With HSE, we obtain for MoRh$_3$Al$_2$ (P4/mmm) a density of states within about 0.2 eV of the Fermi level of 0.188 states/eV per atom, a shear modulus (Hill average) of 146.0 GPa, a Young's modulus (Hill average) of 366.3 GPa, an elastic constant C11 of 465.5 GPa, an elastic constant C12 of 118.1 GPa and an elastic constant C13 of 166.8 GPa.
With DD-RSH-CAM, we obtain for Cs$_2$MgI$_3$Cl (Immm) a computed smallest direct gap of 5.577 eV.
Calculations on Hf$_2$Mo (P4/mmm) with MACE-MPA-0 (machine-learned potential) yield a shear modulus (Hill average) of 36.56 GPa, a Young's modulus (Hill average) of 99.98 GPa, an elastic constant C11 of 188.7 GPa, an elastic constant C12 of 104.5 GPa, an elastic constant C13 of 96.20 GPa and an elastic constant C33 of 165.0 GPa.
Calculations on Cr$_4$NiGaS$_8$ (F$\bar{4}$3m) with PET-OMat-S (machine-learned potential) yield a shear modulus (Hill average) of 46.44 GPa, a Young's modulus (Hill average) of 117.1 GPa, an elastic constant C11 of 137.2 GPa, an elastic constant C12 of 53.95 GPa, an elastic constant C44 of 49.96 GPa and a Poisson's ratio (Hill average) of 0.261.
Calculations on BaRuPb2O6 (R-3) with HSE yield a density of states within about 0.2 eV of the Fermi level of 0.159 states/eV per atom, a spin polarisation near the Fermi level of 99.99 % and a largest spin moment on one atom of 1.584 μB.
With GGA-PBEsol, we obtain for W (Im-3m) a density of states within about 0.2 eV of the Fermi level of 0.464 states/eV per atom, a mean Fermi velocity of 8.192 10⁵ m/s, a Drude plasma energy (mean over directions) of 7.818 eV and a resistivity times mean free path, ρλ (mean over directions) of 7.896 10⁻¹⁶ Ω m². Measurements on W (Im-3m) find a plasma energy of 6.4 eV. Measurements on W (Im-3m) find a product of resistivity and mean free path of 10.1 10⁻¹⁶ Ω m² (film, by Fuchs' model, Fuchs-Sondheimer fit of resistivity against thickness).
Calculations on ScBa$_2$TaO$_6$ (Amm2) with HSE yield a computed band gap of 2.82 eV. Experiment gives ScBa2TaO6 (Fm-3m) a band gap of 4.66 eV (powder, diffuse reflectance).
Calculations on RbBeCl$_3$ (Cmc2$_1$) (+1.6% [001] uniaxial strain) with r²SCAN yield a lowest optical phonon at the zone centre (negative if imaginary) of 43.15 cm⁻¹, a mean electronic relative permittivity of 2.432 and a long-wavelength refractive index (mean over directions) of 1.560.
Calculations on 2H-WS$_2$ (-3% [1$\bar{1}$00] uniaxial strain) with rev-vdW-DF2 yield an energy relative to the unstrained cell of 12.55 meV/atom and a uniaxial stress, positive in tension of -7.451 GPa.
With HSE, we obtain for ordered AlP$_{0.25}$As$_{0.75}$ (P$\bar{4}$m2) ((001) in-plane biaxial strain of +3%, no out-of-plane cell relaxation) a computed band gap of 2.05 eV.
Calculations on Sn$_5$Si$_2$C (P3m1) (at 2 GPa) with GGA-PBEsol yield a density of states within about 0.2 eV of the Fermi level of 0.277 states/eV per atom.
Calculations on 6H-SiC (at 5 GPa) with DD-RSH-CAM yield a computed smallest direct gap of 4.399 eV. When SiC (3C, F-43m) at ambient pressure is measured, the smallest direct gap is 6.0 eV (298 K).
With HSE, we obtain for ε-In$_2$S$_3$ (ε$_{biax}$ = -2% in the (11$\bar{2}$0) plane) a strain normal to the (11-20) plane of 2.033 %.
Calculations on Sc$_2$Al$_2$AsS$_3$ (Imm2) with HSE12 yield a density of states within about 0.4 eV of the Fermi level of 0.397 states/eV per atom, a highest zone-centre vibration of the computed cell of 307.6 cm⁻¹ and an energy of mixing from Sc4AsS3 and Al4AsS3 in the I4/mmm structure of 97.68 meV/atom.
Calculations on Sr$_4$PBiO (I4mm) with GGA-PBEsol (remark: without LO-TO splitting) yield a highest zone-center phonon frequency of 317 cm⁻¹.
Calculations on TiPtGe (P-6m2) with HSEsol yield a volume of 14.8 Å³ per atom.
With TASK, we obtain for InGaAlBAs$_2$N$_2$ (P1) (remark: doubtful: the gap is so narrow that the bands may be inverted) a hole mass (harmonic mean over directions) of 0.427 m_e.
With HSE, we obtain for Mn$_2$InC$_2$ (Cmmm) (remark: not the ground state; doubtful) a lowest optical phonon at the zone centre (negative if imaginary) of 36.07 cm⁻¹.
Calculations on Rb$_2$CaCl$_2$I$_2$ (I4/mmm) (ε$_{biax}$ = +2% in the (001) plane) with GGA-PBEsol yield a volume of 38.2 Å³ per atom.
With HSE, we obtain for LaNbO$_4$ (I4$_1$/amd) a lattice constant a of 7.582 Å, a lattice constant c of 6.857 Å, a density of 4.984 g/cm³, a mean distance to the nearest neighbour of 1.940 Å and a mean distance from Nb to its 4 nearest neighbours of 1.837 Å. Measurements on LaNbO4 (monoclinic, C2/c) find a density of 5.906 g/cm³ (powder, X-ray density, XRD unit cell).
With MACE-MPA-0 (machine-learned potential), we obtain for RbAlO$_2$ (I$\bar{4}$2d) a formation energy of -2.67 eV per atom.
Calculations on BaSrMgAs$_2$ (Cmc2$_1$) with PET-OMAD-S+D3(BJ) (machine-learned potential) yield a lowest optical phonon at the zone centre (negative if imaginary) of 67.16 cm⁻¹, a mean lattice thermal conductivity at 300 K of 2.183 W/(m K) and a mean lattice thermal conductivity at 300 K with a single isotope of each element of 2.193 W/(m K).
Calculations on SiO$_2$ (Pna2$_1$) with HSE06+BSE yield a binding energy of the lowest direct exciton of 1.417 eV and a refractive index at 589 nm with excitons of 1.564. When SiO2 (quartz, P3121) is measured, the refractive index is 1.54 (rounded). When SiO2 (α-quartz, P3121) is measured, the exciton binding energy is 0.6 eV (single crystal, approximate, absorption edge minus first exciton peak).
Calculations on GeH3Cl (Cmc21) (at 3 GPa) with GW (G0W0 from HSE06) yield a computed smallest direct gap of 7.716 eV.